Crystal	Symmetry	System	Theory	Remark	Result	expt.
AgBr3I3Sr	P1, triclinic	-	PBEsol	-	volume 39.9 Å³ per atom	-
As3In5O2S	Pmm2, orthorhombic	-	r²SCAN	-	volume 26.3 Å³ per atom	-
Nb2CSb MAX phase	P63/mmc	-	optB88-vdW	without LO-TO splitting	top optical phonon 580 cm⁻¹	-
Heusler HfPd2Sn	-	ε_biax = +0.8% in the (001) plane	r²SCAN	-	density 12.02 g/cm³; mean distance to the nearest neighbour 2.840 Å; shortest distance from Hf to its first shell of neighbours 2.840 Å; longest distance from Hf to its first shell of neighbours 2.840 Å; strain normal to the (001) plane -1.677 %	-
Hg2Pb4Se3Te3	Cm, monoclinic	-	SevenNet-l3i5 (machine-learned potential)	-	energy of formation -0.32 eV per atom	-
AuBiOTe	Cmme, orthorhombic	-	PBEsol	-	density of states within about 0.2 eV of the Fermi level 0.025 states/eV per atom	-
hexagonal tantalum diboride	-	uniaxial strain ε = -1% along [11-20]	rMS-RPBEl	-	calculated band gap 0.00 eV	unstrained TaB2 (P6/mmm): band gap = 0 eV (metallic, no gap)
BiGe2SbSe5	Cm, monoclinic	-	PET-OMat-S (machine-learned potential)	-	energy of formation -0.24 eV per atom	-
La3YTe4F4	P2/m	-	LDA	doubtful: it includes the strain energy of another functional's geometry	energy of formation -2.63 eV per atom	-
Ag3Al2GaS6	P31m, trigonal	-	r2SCAN+D3(BJ)	doubtful: it includes the strain energy of another functional's geometry	energy of formation -0.79 eV per atom	-
HgNaSbSe4	I-4, tetragonal	-	HSE06	-	energy of formation -0.41 eV per atom	-
Cd5S2Te3	Imm2	-	optB88-vdW	doubtful: the gap is so narrow that the bands may be inverted	hole mass (harmonic mean over directions) 0.420 m_e	-
NbPt2	I4/mmm, tetragonal	-	PBEsol+DMFT	-	largest lasting moment of a d shell in the paramagnet 0.106 μB; largest instantaneous moment of a d shell 1.685 μB; mass enhancement of the quasiparticles 1.075	-
Ag2InO4Sc	P-3m1, trigonal	-	LAK	doubtful: it includes the strain energy of another functional's geometry	energy of formation -2.01 eV per atom	-
Mg5Se2Te3	I-4m2	-1.6% uniaxial strain along [001]	r²SCAN	-	mean transverse strain 0.640 %	-
CInNbV	P-3m1, trigonal	-	r2SCAN+D3(BJ)	-	density of states within about 0.2 eV of the Fermi level 0.599 states/eV per atom	-
AsZr2	I4/mmm, tetragonal	uniaxial strain ε = +2% along [001]	HSE06	-	density of states within about 0.2 eV of the Fermi level 0.460 states/eV per atom; energy relative to the unstrained cell 5.081 meV/atom; uniaxial stress, positive in tension 4.370 GPa	-
BaIn3Li	I-4m2, tetragonal	-	HSE06	-	volume 29.0 Å³ per atom	-
Cl4InK2Rb	P2/m, monoclinic	ε_biax = -0.75% in the (001) plane	HSE06	-	calculated smallest direct gap 4.399 eV	-
GeHfO8Pb2	Cmm2, orthorhombic	-	vdW-DF2	-	volume 14.0 Å³ per atom	-
Mo2Si8WZr	P4/mmm, tetragonal	-	r²SCAN	-	resistivity from phonons at 300 K (in the basal plane) 18.36 μΩ cm; resistivity from phonons at 300 K (along c) 59.73 μΩ cm; electron-phonon coupling constant λ 0.368; electrons' mean free path at 300 K 13.98 nm	-
ZnSiN2 (zinc silicon nitride)	R3m, rhombohedral	-	r2SCAN+D4	-	volume 10.4 Å³ per atom	-
AgSr	Pm-3m, cubic	at the lattice parameters of SrMg	r²SCAN	-	resistivity at 300 K 46.7 μΩ cm	-
AsIn2Ni4SbTi4	I-4, tetragonal	-	r2SCAN+rVV10	doubtful	mean electron mass 0.68 electron masses	-
HfNTi2	Cmmm, orthorhombic	-	BLYP	-	energy of formation -0.97 eV per atom	-
CaYPd4Al2	P-6m2	-	PBEsol	-	elastic constant C33 101.6 GPa; elastic constant C44 36.07 GPa; Poisson's ratio (Hill average) 0.316; longitudinal speed of sound in a polycrystal 4.440 km/s; transverse speed of sound in a polycrystal 2.305 km/s; elastic Debye temperature 289.9 K	-
CdCu2GeSSe3	Cm, monoclinic	under 2 GPa	PET-OMat-S (machine-learned potential)	-	lowest optical phonon at the zone centre (negative if imaginary) 39.19 cm⁻¹	-
NiCu2Si	I-4m2	-	HSE06	-	density of states within about 0.2 eV of the Fermi level 0.287 states/eV per atom; mean Fermi velocity 10.04 10⁵ m/s	-
Ir3Li3Si2SnTi3	Imm2, orthorhombic	+2.25% equibiaxial strain in (100), other strain components zero	PET-OMAD-S (machine-learned potential)	-	energy relative to the unstrained cell 15.37 meV/atom; mean in-plane stress, positive in tension 7.534 GPa	-
CdTiO3 (cadmium titanium oxide)	Cmc21, orthorhombic	-	PBEsol	-	volume 11.4 Å³ per atom	CdTiO3 (Pna21): volume = 11.03 Å³/atom (diffraction)
AgSe4Sr2Y	P2/m, monoclinic	-	LDA	doubtful: it includes the strain energy of another functional's geometry	energy of formation -1.57 eV per atom	-
Br6STl2	Fm-3m, cubic	-	PET-OMAD-S (machine-learned potential)	-	energy of formation -0.51 eV per atom	-